AgVO3 in C2/m, no spin
functional: PBE
volume: 59.2 Å³ per atom
measured: AgVO3 (C2/c): volume = 14.08 Å³/atom (diffraction)

BaBi6K in No. 225
functional: r²SCAN
net moment: 0.00 μB per atom

wurtzite aluminium phosphide
functional: HSE06
calculated least direct gap: 3.20 eV
density: 2.34 g/cm³
energy above competing phases: -563 meV/atom
measured: AlP (F-43m): smallest direct gap = 3.62 eV (experimental value from Madelung's handbook); AlP (cubic, F-43m): density = 2.4 g/cm³ (300 K)

EuZnIO6 in P312
functional: r²SCAN
density: 6.28 g/cm³
energy above competing phases: -33 meV/atom
cohesive energy: 3.92 eV/atom

PtSSi in No. 29
functional: r²SCAN
net moment: 0.00 μB per atom

BSb3Zr5 in No. 193
functional: r²SCAN
net moment: 0.00 μB per atom

potassium fluorohafnate in No. 63
functional: HSE06
calculated least direct gap: 9.19 eV

MnSe4Sn3 in No. 146
functional: r²SCAN
net moment: 0.00 μB per atom

zinc molybdate in No. 82
functional: r²SCAN
density: 2.51 g/cm³
cohesive energy: 5.02 eV/atom
measured: ZnMoO4 (P-1): density = 4.34 g/cm³

AsAu2Cs in No. 227
functional: HSEsol
calculated band gap: 1.85 eV

CuO6Pr2Sc in No. 14
functional: r²SCAN
volume: 12.3 Å³ per atom

BeF4Sn in No. 85
functional: r2SCAN+rVV10
net moment: 0.00 μB per atom

zinc selenite in No. 148
functional: DD-r2SCANH with spin-orbit coupling
excess of the least direct gap over the band gap by DD-r2SCANH: 0.25 eV

AuScF6 in Cmcm
functional: r2SCAN+rVV10
shear modulus: 18 GPa
Young's modulus: 47 GPa

Ba4Bi3O12Pb in No. 148
functional: r²SCAN
volume: 16.4 Å³ per atom

HgNb2S4 in R-3m
functional: r2SCAN+rVV10
volume: 20.7 Å³ per atom